Computed values

Compound  Symmetry  observed  Method  Remark  Formation energy from the elements [eV atom⁻¹]
cubic MgZrPtAg intermetallic  No. 216  -  r²SCAN+SOC  -  -0.6
MgCd2Be2Te5  I-4m2  -  PET-MAD-S 1.6 (machine-learned potential)  -  -0.6
trigonal As2Se3  No. 164  As2Se3 (P21/c): formation enthalpy -86.11 kJ/mol (powder, 298.15 K, fluorine combustion calorimetry)  RPA@r²SCAN  -  -0.1
rhombohedral SrHfP2 (strontium hafnium phosphide)  No. 166  -  r2SCAN  -  -1.4
trigonal Al3PAsSb  No. 156  -  optPBE-vdW  -  -0.4
tetragonal Hf2ZrAg intermetallic  No. 123  -  HSE06  -  0.0
trigonal Al3N2P  No. 157  -  vdW-DF3-opt1  doubtful: it includes the strain energy of another functional's geometry  -1.1
monoclinic Al2BiSbTe4  No. 10  -  HSE06  doubtful: it includes the strain energy of another functional's geometry  -0.1
tetragonal Mn3FeAl4 intermetallic  No. 123  -  PET-OMat-S (machine-learned potential)  doubtful: it relaxed to a cell whose proportions differ from the given one's by over 8%  -0.3
rhombohedral Ga5AlP2As4  No. 146  -  SevenNet-0 (machine-learned potential)  -  -0.4
monoclinic AuAlS2 (gold aluminum sulfide)  No. 15  -  PET-OMat-S (machine-learned potential)  -  -0.7
LaAg3Al2  Cmmm  -  PET-MAD-S 1.6 (machine-learned potential)  -  -0.4
tetragonal Mg2CuAlSe4 (magnesium copper aluminum selenide)  No. 121  -  AM05  -  -0.9
monoclinic Ti6Zn4AlCd intermetallic  No. 12  -  HSE06  doubtful  -0.2
cubic ZrNiCuAl intermetallic  No. 216  -  r2SCAN  -  -0.5
tetragonal NiAu2Zn intermetallic  No. 123  -  PBEsol  -  -0.2
cubic HfTiMoNi intermetallic  No. 216  -  MS1  -  -0.3
cubic Ni2Al intermetallic  No. 227  -  HSE06  -  -0.2
CaAu2Si2  I4/mmm  -  HSE06  -  -0.5
orthorhombic Pt2NiGe (platinum nickel germanide)  No. 69  -  PET-OMat-S (machine-learned potential)  -  -0.3
tetragonal RuRh3 intermetallic  No. 123  -  LDA  doubtful: it includes the strain energy of another functional's geometry  0.0
Co2NiFe3  C2/m  -  LDA  doubtful: it includes the strain energy of another functional's geometry  0.1
trigonal Cd2Mg2SSe3  No. 156  -  SevenNet-0 (machine-learned potential)  -  -0.9
LaAl4AgS8  R3m  -  HSE06  -  -1.3